Calculated properties

Crystal & Symmetry & Case & experimental value & Theory & Remark & Longitudinal speed of sound in a polycrystal [km/s] & Transverse speed of sound in a polycrystal [km/s] & Elastic Debye temperature [K] \\
\hline
cubic perovskite TlGeI₃ & - & - & - & DFT-PBEsol & - & 2.613 & 1.453 & 143.8 \\
hexagonal InTe (indium telluride) & P6₃/mmc, #194 & - & InTe (I4/mcm): Debye temperature 169 K (single crystal, calorimetric, T^3 term of the specific heat) & DFT (LDA) & - & 3.482 & 1.905 & 205.2 \\
cubic MoO₃ (molybdenum oxide) & Pm3̄m, #221 & using the ReO₃ cell parameters & unstrained MoO3 (Pnma): Debye temperature 340 K (calorimetric, specific heat) & PET-OMAD-S (machine-learned potential) & - & 9.537 & 5.151 & 724.9 \\
tetragonal Ti-Mn-Fe compound Ti₂MnFe & P4/mmm, #123 & - & - & DFT-PBE & - & 6.684 & 3.578 & 504.8 \\
half-Heusler ScPdSb & F-43m & - & - & PET-OMAD-S (machine-learned potential) & - & 4.687 & 2.462 & 298.2 \\
fcc Ir & Fm-3m & - & longitudinal speed of sound 5380 m/s (fcc, 293 K), transverse speed of sound 3050 m/s (fcc), Debye temperature 425 K (fcc, 0 K) & PET-OMat-S (machine-learned potential) & - & 5.311 & 3.122 & 422.3 \\
cubic W-Ru compound WRu₃ & Pm3̄m, #221 & - & - & MACE-MPA-0 (machine-learned potential) & - & 6.359 & 3.608 & 488.9 \\
CsCl-type IrGa & Pm-3m & on the lattice of IrAl & - & DFT-r2SCAN & doubtful: differences from other cells or methods may come from unequal k-meshes, smearings or other settings & 4.888 & 2.111 & 298.8 \\
cubic perovskite YAlO₃ & - & - & YAlO3 (Pnma): longitudinal speed of sound 8.13 km/s (at room temperature, from the elastic moduli and density); YAlO3 (perovskite structure, Pnma): transverse speed of sound 4.57 km/s (polycrystal) & SevenNet-0 (machine-learned potential) & - & 8.081 & 4.593 & 699.4 \\
cubic Fe & Fm3̄m, #225 & - & Fe (Im-3m): longitudinal speed of sound 5940 m/s (298 K); Fe (phase not stated): transverse speed of sound 3240 m/s (polycrystal, 293 K, isotropic, unbounded solid), Debye temperature 467 K (calorimetric, approximate high-temperature limit) & SevenNet-l3i5 (machine-learned potential) & - & 4.972 & 2.814 & 423.3 \\
Mg2Pb & Fm-3m & - & Debye temperature 274 K & DFT-PBEsol & - & 3.676 & 2.139 & 237.3 \\
C15 Laves phase BaPd₂ & - & - & - & MACE-MPA-0 (machine-learned potential) & - & 3.481 & 1.789 & 211.0 \\
cubic V₂MnSi (vanadium manganese silicide) & Fm3̄m, #225 & - & - & MACE-MPA-0 (machine-learned potential) & - & 5.643 & 1.786 & 264.5 \\
cubic Mo-Ti compound MoTi & Pm3̄m, #221 & - & - & PET-OMAD-S (machine-learned potential) & - & 4.856 & 1.497 & 204.6 \\
cubic RuGe (ruthenium germanide) & Pm3̄m, #221 & using the RuSi cell parameters & - & RPBE & - & 6.601 & 3.220 & 460.2 \\
K2AgCoF6 & Fm-3m & - & - & MACE-MPA-0 (machine-learned potential) & - & 3.742 & 1.848 & 243.8 \\